Calculated properties

Calculations on rhombohedral ScCoO₃ in R3̄c with PET-OMat-S (machine-learned potential) (remark: without LO-TO splitting) yield a highest phonon wavenumber at q = 0 (without LO–TO splitting) of 709 1/cm.
Calculations on hexagonal TiSiC₂ in P6₃mc with PET-OMat-S (machine-learned potential) (remark: without LO-TO splitting) yield a highest phonon wavenumber at q = 0 (without LO–TO splitting) of 765 1/cm.
Calculations on trigonal Sn₂GeSiO₈ in P3m1 with MACE-MPA-0 (machine-learned potential) (remark: without LO-TO splitting) yield a highest phonon wavenumber at q = 0 (without LO–TO splitting) of 1046 1/cm.
Calculations on GaSb (+3% biaxial strain in the (001) plane) with GGA-PBEsol (remark: without LO-TO splitting) yield a highest phonon wavenumber at q = 0 (without LO–TO splitting) of 212 1/cm. Experimentally, unstrained GaSb (zinc blende, F-43m) has a highest zone-centre phonon of 225.6 cm⁻¹ (Raman scattering).